Crystal; Symmetry; Case; Functional; Remark; Result; lab value
intermetallic LuAu2; I4/mmm; -; BEEF-vdW; -; "lattice parameter along the a axis 3.713 Å; cell length c 9.090 Å"; a = 3.623, c = 8.875 Å (MoSi2 type)
cubic titanium(IV) bromide; -; -; MS2; -; theoretical direct gap Eg^dir 3.16 eV; -
CaF2; Fm-3m; -; r2SCAN; -; εs 7.2; static permittivity 6.8 (fluorite, 298 K, colourless)
cubic caesium lead chloride; Pm-3m; -; optB86b-vdW; -; bulk modulus 25 GPa; bulk modulus 20.5 GPa (cubic perovskite, single crystal, 323 K, adiabatic, Hill average from single-crystal elastic constants, ultrasonic pulse)
indium monoiodide (InI); Cmcm; -; LDA; -; ΔHf -0.42 eV per atom; formation enthalpy -116.3 kJ/mol (298 K)
orthorhombic GeS2; Fdd2; -; vdW-DF2; -; "lattice parameter along the a axis 12.252 Å; b 23.435 Å; cell length c 7.069 Å"; a = 11.66, b = 22.34, c = 6.86 Å (diffraction, on the paper's own axes)
karrooite (magnesium dititanate); -; -; LDA; -; "isotropic modulus of rigidity 78.0 GPa; isotropic modulus of elasticity E 205 GPa; ν (polycrystalline) 0.315; C11 342 GPa; C12 166 GPa; C13 116 GPa"; Young's modulus 250 GPa (298 K)
seligmannite CuPbAsS3; -; -; LDA; -; εs 23.4; static permittivity 40 (seligmannite, 295 K, at 2 GHz)
CsCl-type OsTi; -; -; revTPSS; -; ΔHf -0.71 eV per atom; -
pyrochlore-type lanthanum zirconium oxide; -; -; HSE06; -; volume 14.2 A^3/atom; volume 14.26 Å³/atom (diffraction)
LiMgVO4; Cmcm; -; PBE+D3; -; εs 9.2; static permittivity 9.1 (microwave dielectric measurement)
cubic barium metatitanate; -; -; r2SCAN; -; volume 12.7 A^3/atom; volume 12.87 Å³/atom (diffraction)
intermetallic HoPt3; Pm-3m; -; r2SCAN0; -; lattice parameter along the a axis 4.052 Å; a = 4.058 Å (ordered Cu3Au type)
thenardite-type disilver sulfate; -; -; PET-OMATPES (a learned potential that was trained on r2SCAN), at its own relaxed structure and not DFT's; -; volume 13.7 A^3/atom; volume 13.40 Å³/atom (diffraction)
zircon-type yttrium vanadate; -; geometry: r2SCAN; r2SCANh; -; theoretical electronic band gap 4.20 eV; band gap 3.5 eV
cesium cadmium indium telluride CsCdInTe3; C2/c; -; HSE06+D3; it relaxed far from the starting structure; theoretical direct gap Eg^dir 2.17 eV; band gap 1.78 eV (monoclinic)
Ba4Ge3S9Cl2; P6_3; -; MS2; -; volume 28.5 A^3/atom; volume 27.96 Å³/atom (293 K, diffraction)
sodium wolframate (Na2WO4); Fd-3m; crystal structure from r2SCAN with D4 dispersion; r2SCAN; -; high-frequency dielectric constant ε∞ 2.75; -
chalcopyrite CuInS2; I-42d; -; rVV10; -; ΔHf -0.52 eV per atom; formation enthalpy -221.7 kJ/mol
AlB2-type HfB2; P6/mmm; -; revPBE+D3; -; volume 9.6 A^3/atom; volume 9.90 Å³/atom (diffraction)
delafossite copper(I) ferrite; R-3m; -; PBE+U; the highest of several in any direction; ωLO(Γ) 633 cm-1; -
heptachromium tricarbide (Cr7C3); Pnma; -; optB88-vdW; -; "lattice parameter along the a axis 4.512 Å; b 6.881 Å; cell length c 12.080 Å"; a = 4.526, b = 7.01, c = 12.142 Å (diffraction, on the paper's own axes)
cerium hexaboride (CeB6); Pm-3m; -; LDA; -; local spin moment on Ce 0.46 μB; ordered moment 0.7 μB (CaB6 type, for Ce, 1.3 K)
wurtzite ZnO; P63mc; -; r2SCAN+D3; of the electrons alone, at long wavelengths; "n 2.09; birefringence δ 0.0143"; refractive index 2.02 (average, white pigment), size of the birefringence 0.016 (zincite, at 589 nm, natural crystal, 99.63% ZnO)